Compound & Symmetry & Case & Theory & Remark & Result & experiment \\
\hline
orthorhombic NiGe & Pnma & (001) surface, 8.6 Å film & DFT (PBE) & doubtful: it includes the strain energy of another functional's geometry & surface energy 1.37 J/m2 & - \\
BaSr4(10-11) slab & R-3m, #166 & 10.9 Å thick layer & DFT (r2SCAN) & - & surface energy 0.41 J/m2 & - \\
HfZrC2 & R-3m, #166 & point defect v_C^{0}, simulation box of 28 atoms & DFT (PBE) & - & density of states within about 0.4 eV of the Fermi level 0.190 states/eV per atom & - \\
arsenious sulfide & P21/c, #14 & - & PBE+D3(BJ) & - & mean spacing of the layers 4.692 Å & - \\
W3MoTe2Se6 & Pm, #6 & - & MACE-MPA-0 (machine-learned potential) & doubtful: it includes the strain energy of another functional's geometry & energy of mixing from W3MoTe8 and W3MoSe8 in the Pm structure -14.84 meV/atom & - \\
Ga2SeS & P63mc, #186 & two-dimensional structure, 2 ML & SevenNet-0+D3(BJ) (machine-learned potential) & - & cleavage energy 0.31 J/m2 & - \\
ScNbGa2Sb2(010) slab & Amm2, #38 & 7.9 Å thick layer & MACE-MPA-0 (machine-learned potential) & - & surface energy 0.89 J/m2 & - \\
KBiS2 & R-3m & (11-20) surface, 12.3 Å film & DFT (PBE) & - & electron affinity 2.59 eV & - \\
MgCd3O4 & Amm2 & (010) surface, 12.9 Å film & DFT (r2SCAN) & - & ionization energy 5.58 eV & - \\
wurtzite SiGe & P63mc & - & DFT (PBEsol) & - & hole mass (harmonic mean over directions) 0.173 m_e & - \\
SrCa3Mg8 & P3m1, #156 & point defect v_Mg^{0} (site 4 of 4), simulation box of 36 atoms & DFT (PBEsol) & - & mean outward shift of the defect site's first shell of neighbours -0.009 Å; largest shift of a host atom 0.069 Å & - \\
KSn2Cl5 & Fmmm, #69 & point defect Li_i^{0}, simulation box of 32 atoms & DFT (r2SCAN) & - & net spin moment of the cell 1 μB; largest spin moment on one atom 0.124 μB & - \\
SnGe3 & P-4m2 & - & DFT (PBE) & - & density 5.202 g/cm³; mean distance to the nearest neighbour 2.565 Å; mean distance from Ge to its 4 nearest neighbours 2.575 Å; mean distance from Sn to its 4 nearest neighbours 2.655 Å & - \\
SiSeS & - & sheet & DFT (PBE) & - & formation energy -0.55 eV/atom & - \\
YCo2Ge2(100) slab & I4/mmm, #139 & 3.9 Å thick layer & r2SCAN+rVV10 & - & calculated band gap 0.00 eV & - \\
Ba2SrTi3O9 & P4mm, #99 & - & DFT (PBE) & - & lattice constant a 3.970 Å; lattice constant c 12.41 Å & - \\
corundum-type diindium trioxide(0001) slab & R-3c, #167 & 7.3 Å thick layer & PBE+D3(BJ) & - & ionization energy 6.69 eV & In2O3 (Ia-3): ionisation energy = 8.15 eV \\
HZn2AsO5 & P-1 & Si substituting for As, 1 in 4 & r2SCAN+D4 & - & largest spin moment on one atom 0.204 μB & - \\
gallium monophosphide(110) slab & - & 9.7 Å thick layer & DFT (PBE) & - & electron affinity 4.30 eV & electron affinity = 3.74 eV ((110) face, photoemission ionisation energy less the band gap) \\
TlPbPS4 & Pnma, #62 & - & DFT (PBE) & - & calculated widest gap near the Fermi level 1.866 eV; calculated gap between filled and empty levels 1.866 eV & - \\
B20 PtAl & - & point defect Pb_Al, 1/16 substitution & DFT (PBE) & - & substitution energy 3.27 eV & - \\
Li2TaNbO6 & R3, #146 & point defect v_Ta^{0}, simulation box of 40 atoms & DFT (PBE) & - & calculated widest gap near the Fermi level 2.142 eV; calculated gap between filled and empty levels 0.000 eV & - \\
HgMgTe2(11-20) slab & R3m, #160 & 6.9 Å thick layer & HSE06@PBE & - & electron affinity 3.69 eV & - \\
gold(100) slab & I4/mmm, #139 & 15.2 Å thick layer & RPBE & doubtful: it includes the strain energy of another functional's geometry & surface energy 0.67 J/m2 & Au (Fm-3m): mean surface energy = 1.41 J/m² (at melting point, in vacuum, zero creep) \\
AlCu & - & slab model of the (10-10) surface, approximately 7 Å thick, {211} in cubic notation & DFT (r2SCAN) & - & work function 4.31 eV & - \\
lutetium tritelluride & - & two-dimensional structure & DFT (PBE) & doubtful & density of states within about 0.4 eV of the Fermi level 0.267 states/eV per atom & - \\
MnP-type platinum monosilicide(001) slab & - & 11.8 Å thick layer & PET-OMAD-S (machine-learned potential) & - & surface energy 1.69 J/m2 & - \\
SnSi2Ge3 & P1, #1 & point defect Ge_Sn^{0} (site 2 of 2), 24-atom supercell, referenced to the pure elements & RPBE & doubtful: it includes the strain energy of another functional's geometry & formation energy -0.52 eV & - \\
hafnium titanate & P21/m, #11 & point defect N_O (site 1 of 4), 1/16 substitution & rev-vdW-DF2 & - & net spin moment of the cell 1 μB; largest spin moment on one atom 0.471 μB & - \\
SnSiO4 & C2221 & - & DFT (PBEsol) & - & calculated band gap 3.02 eV & - \\
W2S3Te & Pmn21 & - & optB88-vdW & - & calculated widest gap near the Fermi level 0.700 eV; calculated gap between filled and empty levels 0.700 eV & - \\
Pt6Li6Zn2SnGe & Fmm2, #42 & - & DFT (LDA) & - & density of states within about 0.4 eV of the Fermi level 0.394 states/eV per atom; energy of mixing from Pt3Li3ZnSn and Pt3Li3ZnGe in the Pmm2 structure -0.112 meV/atom & - \\